Simulation summary

## W2Se3S, sheet, +2% biaxial strain in its plane
PBE results
average nearest-neighbor distance: 2.494 Å
height difference Δz between the highest and lowest atoms: 3.405 Å
shortest center-to-vertex distance in the W coordination polyhedron: 2.428 Å
longest W bond length in the first coordination shell: 2.567 Å

## Ta2NbN3 (P-6), -2.4% biaxial strain in the (0001) plane
PET-OMat-S (machine-learned potential) results
atomic volume: 11 Å3/atom

## ordered Si₀.₅Ge₀.₂₅Sn₀.₂₅ (No. 115), -0.5% biaxial strain in the (110) plane
PBEsol results
strain energy: 0.519 meV per atom
average in-plane stress (tensile positive): -0.629 GPa

## AgCuAl (No. 156), +6.75% shear strain between [1-100] and [11-20]
MS2 results
remark: doubtful: the k-mesh, or the interpolation on it, may be too coarse
DOS within ~0.2 eV of EF: 0.288 states/eV per atom

## TaNb₂N₃ (No. 164)
PET-OMAD-S (machine-learned potential) results
formation enthalpy: -1.2 eV/atom

## PbSi₂CGe₂ (No. 156)
PET-OMat-S (machine-learned potential) results
atomic volume: 19 Å3/atom

## beta-silicon nitride, started as P63
PBE results
atomic volume: 11 Å3/atom
measured: volume = 10.40 Å³/atom (295 K, diffraction)

## MoVN2 (Pmm2), on the lattice of NbVN2
LDA results
DOS within ~0.2 eV of EF: 0.510 states/eV per atom
average Fermi velocity: 3.559 10⁵ m/s

## bcc indium
PBEsol results
atomic volume: 26 Å3/atom
measured: In (I4/mmm): volume = 26.02 Å³/atom (diffraction)

## ordered WSe₀.₅Te₁.₅, 2D sheet, +3% uniaxial strain in its plane, at right angles to a shortest lattice vector
PBE results
remark: doubtful
electron affinity χ: 3.6 eV

## Ge5C3 (P3m1)
RPBE results
DOS within ~0.2 eV of EF: 0.265 states/eV per atom

## Au₃In₅Sn₃Sb (No. 38)
PBEsol results
lattice parameter a: 4.637 Å
unit-cell edge length b: 9.764 Å
unit-cell parameter c: 13.53 Å
density ρ: 8.907 g/cm^3
average nearest-neighbor distance: 2.852 Å

## TaWN2 (P4/mmm), on the lattice of TaNbN2
optB88-vdW results
remark: doubtful
average Fermi velocity: 5.986 10⁵ m/s

## cadmium bromide, 2D sheet
r²SCAN+rVV10 results
electron affinity χ: 3.5 eV

## CoAg2Cu (Ama2), +2% uniaxial strain along [010]
PBEsol results
longest Cu bond length in the first coordination shell: 3.065 Å
⟨ε⊥⟩: -0.693 %

## Gd₄CoGa₁₂ (No. 229)
PBE+U results
atomic volume: 19 Å3/atom

## H₂InFeO₄ (No. 6)
PBEsol results
formation enthalpy: -1.3 eV/atom

## Ti₄C₃N (No. 166), +1.5% biaxial strain in the (0001) plane
PBE results
strain perpendicular to the (0001) plane: -0.709 %

## Ti₃VO₈ (No. 8), -1% biaxial strain in the (001) plane
PBEsol results
longest V bond length in the first coordination shell: 2.100 Å
strain perpendicular to the (001) plane: 0.853 %

## Ba₂TiSnO₆ (No. 123), +2% biaxial strain in the (110) plane
r²SCAN results
strain perpendicular to the (110) plane: -1.276 %

## CuInSn (No. 38)
r²SCAN results
formation enthalpy: 0.1 eV/atom

## potassium zinc fluoride fluoroperovskite, -0.8% uniaxial strain along [001]
GW (G₀W₀@PBE) results
calculated minimum vertical band gap: 8.467 eV

## WMo3S8 (P-6m2)
PBE+D3(BJ) results
c13: 10.51 GPa
c33: 63.18 GPa
c44: 20.79 GPa
Poisson's ratio from the Hill-averaged bulk and shear moduli: 0.204

## W₂TiMoSe₈ (No. 25), -1% biaxial strain in the (010) plane
PBE+D3(BJ) results
DOS within ~0.4 eV of EF: 0.327 states/eV per atom
strain energy: 2.827 meV per atom
average in-plane stress (tensile positive): -2.175 GPa